Simulation summary

formula  symmetry  case  functional  remark  result  experiment
B2 YSb  -  -  LAK  -  DOS near E_F (about ±0.2 eV) 0.694 states/eV per atom  -
Nb2SSeTe2  P3m1  P3m1 ordering, 10% unlike pairs  r²SCAN  doubtful: it includes the strain energy of another functional's geometry  ΔE_f -0.80 eV atom⁻¹  -
AlAu3SbP  P2_1/m  -  TM  -  DOS near E_F (about ±0.4 eV) 0.358 states/eV per atom  -
Al2In5P5As2  Imm2  -  BEEF-vdW  doubtful: it includes the strain energy of another functional's geometry  ΔE_f -0.30 eV atom⁻¹  -
AlCd3ScO6  R3m  -  LDA  -  calculated E_gap 0.60 eV  -
Cd2Sn2PSb3  C2  -2.4% biaxial strain in the (001) plane  CAM-B3LYP  -  calculated E_g (direct) 2.354 eV  -
ZnCa2NSb  P2_1/m  +1% (100) biaxial strain, out-of-plane dimension fixed  PET-OMAD-S (machine-learned potential)  -  energy relative to the unstrained structure 1.667 meV atom⁻¹; half-trace of the in-plane stress tensor (compression negative) 1.215 GPa  -
C11H20N2Te3  P1  -  HSE06+D3(BJ)  -  calculated E_gap 1.90 eV  -
elpasolite SmNaCs2Cl6  -  -  r²SCAN  -  total magnetic moment per atom 0.50 μB per atom  -
Zn2RuZr3  I4/mmm  I4/mmm ordering, 56% unlike pairs  r²SCAN  -  ΔE_f -0.41 eV atom⁻¹  -
SrCsP  P4/nmm  at the lattice parameters of CsCaP  PBEsol  -  incompressibility 31 GPa  -
C6H9InF3NO  P2_1/c  -  optPBE-vdW  doubtful  electron effective mass 6.69 m0  -
LaAu  Pnma  -  PBEsol  -  a-axis lattice constant 7.479 angstrom; b lattice parameter 4.792 angstrom; c-axis lattice parameter 5.898 angstrom; theoretical density 10.55 g/cc; mean nearest-neighbour distance 3.069 angstrom; shortest interatomic distance involving Au 3.021 angstrom  a = 7.605 Å (single crystal, 295 K, single-crystal X-ray diffraction, on the paper's own axes)
BiAuPd5  P4/mmm  -  PBEsol+DMFT  -  largest paramagnetic-state d-shell local moment at long times 0.030 μ_B; max. d-shell μ_inst 0.654 μ_B; m*/m_band 1.042  -
CuIr6Ti5  Immm  at the lattice parameters of Ti5Co6Cu  HSE06  -  DOS near E_F (about ±0.4 eV) 0.442 states/eV per atom  -
InAg2CuY4  R-3m  -  r²SCAN  -  ΔE_f -0.39 eV atom⁻¹  -